HSE06 hybrid DFT predicts that WC-type molybdenum phosphide (+1.2% shear, axes [11-20] and [0001]) (remark: without LO-TO splitting) has a highest-frequency Γ mode without LO–TO splitting of 432 1/cm. In experiments on unstrained MoP (P-6m2), the highest zone-centre phonon is 409 cm⁻¹ (single crystal, Raman at room temperature). SOGGA11 gives AuC6Cu2Na3 in C2/m, No. 12 an incompressibility of 33 GPa. r2SCAN meta-GGA gives BaCd5 in P6/mmm, No. 191 a phonon contribution to the basal-plane electrical resistivity at 300 K of 30.87 uOhm cm, a c-axis electron-phonon resistivity at 300 K of 18.55 uOhm cm, an electron-phonon coupling strength λ of 0.572 and an electron mean free path at 300 K of 6.885 nm. r2SCAN meta-GGA predicts that PSc4Se3 in Pm-3m, No. 221 ((111) in-plane biaxial strain of -2%) (remark: doubtful) has a N(E) within ~0.2 eV of EF of 0.455 states/eV per atom. DFT (PBEsol) gives Cs4H4SSe2Te in Cm, No. 8 a calculated energy gap of 2.59 eV. HSE06 hybrid DFT gives Nb2V3Al in R-3m (+2.4% biaxial strain in the (11-20) plane) a N(E) within ~0.2 eV of EF of 0.772 states/eV per atom, an energy difference ΔE with respect to the unstrained lattice of 11.28 meV atom⁻¹ and a mean in-plane stress σ∥ (positive = tensile) of 4.909 GPa. HSEsol gives La2Mg2Pd in I4/mmm, No. 139 ((001) in-plane biaxial strain of +3%) a calculated energy gap of 0.00 eV. r2SCAN meta-GGA gives AgCuGa2S3Te in Cm, No. 8 a calculated energy gap of 0.53 eV. AM05 predicts that Cs2H4Mg in I4/mmm, No. 139 (-1.6% [100] uniaxial strain) has an energy difference ΔE with respect to the unstrained lattice of 0.559 meV atom⁻¹ and a stress along the uniaxial loading direction (positive for tension) of -0.567 GPa. GW (G0W0 from HSE06) predicts that AsB3PSb in Cm, No. 8 has a calculated minimum direct band gap of 1.809 eV. HSE06 hybrid DFT predicts that Ag3Ti in I4/mmm, No. 139 has a N(E) within ~0.4 eV of EF of 0.398 states/eV per atom, a spin polarization near EF of 11.26 % and a maximum local spin moment of 0.934 μ_B. HSE06 hybrid DFT gives ZrIrCu in Cmcm (at 15 GPa) a calculated energy gap of 0.00 eV. SCAN+rVV10 gives IrRh2Te3S6 in C2/m (remark: doubtful: it includes the strain energy of another functional's geometry) an E_f of -0.38 eV atom⁻¹. optB86b-vdW predicts that Ca3PbSn2Te6 in C2/m, No. 12 has a calculated minimum direct band gap of 0.555 eV. r2SCAN+SOC predicts that AsCu3S4 in P-43m, No. 215 (+3% equibiaxial strain in (111), other strain components zero) has a N(E) within ~0.2 eV of EF of 0.376 states/eV per atom, an energy difference ΔE with respect to the unstrained lattice of 17.73 meV atom⁻¹ and a mean in-plane stress σ∥ (positive = tensile) of 4.780 GPa. r2SCAN meta-GGA gives BiSbSnZn in R3m, No. 160 a volume of 33.1 Å3/atom. DFT (PBEsol) gives chalcopyrite magnesium silicon phosphide in I-42d, No. 122 a volume of 20.7 Å3/atom. When MgSiP2 (I-42d) is measured, the volume is 20.65 Å³/atom (diffraction). r2SCAN meta-GGA gives CK4N4Si in C2/m, No. 12 (remark: doubtful) an orientationally averaged effective hole mass (harmonic average) of 3.839 m0. HSE06 hybrid DFT predicts that F2KO2 in C2/m, No. 12 has a calculated energy gap of 0.00 eV. MACE-MPA-0 (machine-learned potential) predicts that LiTlS in P3m1 (+1.12% shear strain between [0001] and [1-100]) has an energy difference ΔE with respect to the unstrained lattice of 0.036 meV atom⁻¹ and a shearing stress of 0.042 GPa. DFT (PBEsol) gives InAl7N8 in P3m1 a volume of 11.0 Å3/atom. DFT (PBEsol) gives GaInSe6Zn3 in R3m, No. 160 a volume of 23.5 Å3/atom. HSE06 hybrid DFT gives discandium carbide (Sc2C) in P-3m1, No. 164 ((0001) in-plane biaxial strain of +1%) a N(E) within ~0.2 eV of EF of 0.547 states/eV per atom, an avg. Fermi velocity vF of 2.733 10⁵ m/s, an energy difference ΔE with respect to the unstrained lattice of 2.875 meV atom⁻¹ and a mean in-plane stress σ∥ (positive = tensile) of 2.532 GPa. r2SCAN meta-GGA gives Sn4SSe7 in P3m1 (remark: doubtful: it includes the strain energy of another functional's geometry) an E_f of -0.43 eV atom⁻¹. DFT (PBEsol) gives Pd3Pt in Pmm2, No. 25 an electron-phonon coupling strength λ of 0.578 and an electron mean free path at 300 K of 3.176 nm. SevenNet-0 (machine-learned potential) gives Ni4W in I4/m, No. 87 an E_f of -0.17 eV atom⁻¹. sX-LDA gives ordered Cd0.25Zn0.5Hg0.25Se0.25Te0.75 in Cm, No. 8 (+2% equibiaxial strain in (001), other strain components zero) a calculated minimum direct band gap of 0.819 eV. DFT (PBEsol) predicts that Br3Cl2H3ILi3 in Cm, No. 8 (remark: doubtful) has an orientationally averaged effective hole mass (harmonic average) of 0.556 m0. DFT (PBEsol) predicts that AuGa2InLa in Imm2, No. 44 has a N(E) within ~0.2 eV of EF of 0.286 states/eV per atom, an arithmetic mean of the Voigt and Reuss shear moduli of 35.02 GPa, a VRH-averaged elastic modulus E of 92.25 GPa, a direction-averaged Drude plasma frequency of 3.899 eV, a ⟨ρλ⟩ (orientational average) of 23.43 10⁻¹⁶ Ω m² and an isotropic Poisson ratio (VRH) of 0.317. HSE06 hybrid DFT predicts that CdCu3O4 in R3m has a N(E) within ~0.2 eV of EF of 0.631 states/eV per atom. HSE06+BSE gives wurtzite aluminum nitride in P6_3mc, No. 186 ((10-10) in-plane biaxial strain of -3.6%) a BSE refractive index at 589 nm of 2.206. As measured, unstrained AlN (P63mc) has a refractive index of 2.11 (at 1550 nm, 300 K). r2SCAN meta-GGA gives AgCo2Ta in P4/mmm, No. 123 (lattice parameters set to TaAgAl2 values) an average nearest-neighbour interatomic distance of 2.644 Å and a mean Co-site bond distance (CN = 12) of 2.860 Å.